Task: estimate the r2SCAN meta-GGA result for cubic boron monoarsenide.
Answer: theoretical energy band gap 1.38 eV
Experiment gives it a band gap of 1.83 eV (zincblende, single crystal, UV-Vis transmission).

Q: What does rev-vdW-DF2 give for NaCl-type lanthanum monosulphide?
A: The theoretical energy band gap is 0.00 eV.
When it is measured, the band gap is 0 eV (a metal, no gap).

Q: What does LDA (VWN) give for GaAl2As3 (space group I-4m2)?
A: The theoretical energy band gap is 1.10 eV.

Task: estimate the PW91 result for hexagonal diamond elemental silicon (under uniaxial strain of +1.5% in the [112̄0] direction, other dimensions fixed).
Answer: theoretical energy band gap 0.38 eV
In the lab, unstrained Si (4-layer polytype, P63/mmc) shows a band gap of 1.2 eV (optical transmission).

Q: What does SCC-DFTB (tight binding) give for Ag (metallic silver) (-3% isotropic strain within the (001) plane)?
A: The theoretical energy band gap is 0.00 eV.
Measurements on unstrained Ag (Fm-3m) find a band gap of 0 eV (a metal, no gap).

Q: What does PBE+D3(BJ) give for zinc-blende boron monophosphide (space group F4̄3m) (uniaxial strain ε = -0.75% along [111])?
A: The theoretical energy band gap is 1.15 eV.
Experimentally, unstrained BP (zinc blende, F-43m) has a band gap of 2.0 eV.

Task: estimate the r2SCAN+rVV10 result for TlNaO₂ (space group R3̄m).
Answer: theoretical energy band gap 1.04 eV

Q: What does HSE03 give for YPtSb (yttrium platinum antimonide) (space group F4̄3m)?
A: The theoretical energy band gap is 0.78 eV.
Measurements on it find a band gap of 0.16 eV (high-temperature resistivity).

Q: What does GW (G0W0 from PBE) give for rock-salt calcium monotelluride (space group Fm3̄m)?
A: The theoretical energy band gap is 2.76 eV.
In the lab, it shows an optical gap of 4.1 eV.

Q: What does DFT (PBE) give for zinc-blende CdS (space group F-43m) (+1.5% biaxial strain in the (001) plane)?
A: The theoretical energy band gap is 0.95 eV.
Measurements on unstrained CdS (zincblende, F-43m) find a band gap of 2.4 eV (300 K, direct).

Q: What does GW (G0W0 from LDA) give for ordered Sc₀.₅In₀.₅N (space group P4/mmm)?
A: The theoretical energy band gap is 1.34 eV.

Q: What does revPBE give for hexagonal rhenium diboride (P = 16 GPa)?
A: The theoretical energy band gap is 0.00 eV.